Calculations on a neutral vacancy on the lead sublattice (V(Pb)) (8-fold site) in Pb3ZrTi2O9 [Pm] (supercell size: 30 atoms) with LAK yield a calculated max. energy gap near EF of 1.688 eV and a calculated E_gap (HOMO-LUMO) of 1.240 eV. With RPBE, we obtain for Sc2GaN3 (10-10) [P-3m1] (10.8 Å thick film) (remark: doubtful: it includes the strain energy of another functional's geometry) a specific surface energy of 2.6 J m⁻². Calculations on CuAu-ordered copper indium diselenide with HSEsol yield a calculated energy band gap of 0.6 eV. When CuInSe2 (I-42d) is measured, the band gap is 1.0 eV. With PBEsol, we obtain for Ca2AgGa (010) [Amm2] (4.1 Å thick film) a work function φ of 2.6 eV. Calculations on HfTiMo2Si4 (100) [C2/m] (6.3 Å thick film) with r²SCAN yield an average nearest-neighbor distance of 2.443 Å, a z_max − z_min of the slab's atomic positions of 4.763 Å and a min. internuclear distance of 2.341 Å. Calculations on Ca4PAsI2 (010) [C2/m] (4.4 Å thick film) with LDA (remark: doubtful: it includes the strain energy of another functional's geometry) yield a specific surface energy of 0.7 J m⁻². With PBE, we obtain for TaW (100) [P2/m] (3.8 Å thick film) a work function φ of 4.0 eV. With PET-OMat-S (machine-learned potential), we obtain for CaLiAs (10-10) [P-62m] (12.4 Å thick film) a specific surface energy of 0.9 J m⁻². Calculations on NaCrSe2 [R-3m] with PBE yield a cell volume per atom of 21 Å3/atom. In the lab, NaCrSe2 (R-3m) shows a volume of 20.50 Å³/atom (300 K, diffraction). With r²SCAN, we obtain for TiBiRu2O6 [R3] (remark: doubtful: it includes the strain energy of another functional's geometry) an E_form of -1.6 eV per atom. Calculations on selenium replacing phosphorus (Se(P)) (next to 3 Ba and 6 Li) in LiBaP [P31m] (1 in every 9 substituted) with r2SCAN+rVV10 yield an energy of substitution of -0.4 eV. Calculations on Si3Ge3N8 [Pm] with LDA (remark: doubtful: it includes the strain energy of another functional's geometry) yield an alloy formation enthalpy from the P63/m parent compounds Si3N4 and Ge3N4 of 14.69 meV per atom.